DFT-r2SCAN predicts that CaMg2V2O8 [R3m] has a calculated VBM–CBM gap of 3.2 eV.

DFT (LDA) gives rock-salt GaAs [Fm-3m] a bulk modulus B of 84 GPa. In experiments on GaAs (zincblende, F-43m), the bulk modulus is 74.8 GPa.

DFT-PBEsol gives the (100) surface of Ag8Ge [I4/mmm] (12.9 Å film) a near-Fermi-level density of states (DOS, window half-width ≈ 0.2 eV) of 0.278 states/eV per atom.

DFT-HSE06 gives chalcopyrite AgAlTe₂ a calculated VBM–CBM gap of 2.1 eV. Experimentally, it has a band gap of 2.27 eV (chalcopyrite, 300 K).

DFT-PBEsol gives a niobium substitutional on titanium in InPd₆Ti [No. 123] (1 in every 4 substituted) a near-Fermi-level density of states (DOS, window half-width ≈ 0.4 eV) of 0.449 states/eV per atom.

DFT-r2SCAN gives AlCaF₆ [No. 225] a near-Fermi-level density of states (DOS, window half-width ≈ 0.2 eV) of 1.411 states/eV per atom.

DFT-r2SCAN predicts that a neutral nickel antisite on the gold site in AuCNi₃ [No. 221] (35-atom supercell) has a mean outward relaxation of the nearest neighbours around the defect of -0.127 Å and a maximum host-atom displacement Δr_max of 0.136 Å.

DFT-r2SCAN predicts that ORuZr₃ [No. 63] has a near-Fermi-level density of states (DOS, window half-width ≈ 0.2 eV) of 0.513 states/eV per atom, a G_VRH of 69.62 GPa, a modulus of elasticity (Hill average) of 183.3 GPa, a ν_VRH of 0.317, a polycrystalline longitudinal elastic wave velocity v_l of 5.795 km s⁻¹ and a transverse sound velocity v_t of the polycrystalline aggregate of 3.002 km s⁻¹.

DFT-PBEsol gives Ti4MoIr5 [P4/mmm] a near-Fermi-level density of states (DOS, window half-width ≈ 0.2 eV) of 0.950 states/eV per atom, a G_VRH of 95.07 GPa, a modulus of elasticity (Hill average) of 254.7 GPa, a second-order elastic constant C11 of 433.4 GPa, a second-order elastic constant C12 of 147.7 GPa and a second-order elastic constant C13 of 208.6 GPa.

optB88-vdW predicts that an Au₂La₃Si₄(010) slab [No. 12] (8.5-Å-thick slab) has an electron work function of 3.3 eV.

PET-OMAD-S (machine-learned potential) predicts that a neutral zinc-site vacancy in GaNb₂Zn₃ [No. 166] (24-atom host supercell, chemical potentials taken from the elemental phases) has a formation energy of 1.5 eV.

DFT-HSE06 predicts that a HgTe₂Zn(110) slab [No. 122] (8.9-Å-thick slab) has a surface energy σ of 0.2 J m⁻².

rev-vdW-DF2 predicts that Ge₄SSe₃ [No. 36] has a formation energy of -0.3 eV atom⁻¹.

DFT (LDA) gives beta-ITe [No. 12] a volume per atom of 35 Å³/atom. In the lab, it shows a volume of 37.97 Å³/atom (diffraction).

DFT-PBEsol predicts that a selenium substitutional on aluminum in calcium titanate-type Al₂MgO₄ (1 in every 12 substituted) has a net spin magnetization integrated over the cell of 1 Bohr magnetons.

PET-OMAD-S (machine-learned potential) predicts that Ag₃CuLa₄ [No. 123] has a formation energy of -0.3 eV atom⁻¹.

DFT-r2SCAN gives a Co₃Sc₂Zr(101) slab [No. 123] (11.8-Å-thick slab) a surface energy σ of 2.2 J m⁻².

SevenNet-l3i5 (machine-learned potential) gives Ge₂Pt₅Si₃Ti₅ [No. 44] a G_VRH of 41.05 GPa, a modulus of elasticity (Hill average) of 113.0 GPa and a ν_VRH of 0.377.

rev-vdW-DF2 predicts that a silver substitutional on iridium (6-fold site) in Ge₆Ir₇Mn₄ [No. 229] (1 in every 14 substituted) (remark: not the ground state) has a near-Fermi-level density of states (DOS, window half-width ≈ 0.4 eV) of 0.604 states/eV per atom, a spin polarization near the Fermi level of 11.49 %, a net spin magnetization integrated over the cell of 33.17 Bohr magnetons and a largest atomic spin magnetic moment of 3.738 Bohr magnetons.

HISS predicts that an AsTe₂(101̄0) slab [No. 164] (14.3-Å-thick slab) (remark: doubtful) has a near-Fermi-level density of states (DOS, window half-width ≈ 0.2 eV) of 0.430 states/eV per atom.

DFT-PBEsol predicts that KLi₂RbSe₂ [No. 99] has a calculated largest gap near E_F of 2.433 eV and a calculated E_gap (HOMO-LUMO) of 2.433 eV.

OFR2 gives a zirconium substitutional on tantalum (site 1 of 4) in Ta₁₅W [No. 221] (1 in every 30 substituted) a near-Fermi-level density of states (DOS, window half-width ≈ 0.4 eV) of 1.283 states/eV per atom.

DFT-r2SCAN gives In2Ga2Te3S3 [Cm] (remark: doubtful: it includes the strain energy of another functional's geometry) a formation energy of -0.5 eV atom⁻¹.

DFT (LDA) predicts that BrI₅Ti₂ [No. 38] has a largest atomic spin magnetic moment of 0.496 Bohr magnetons.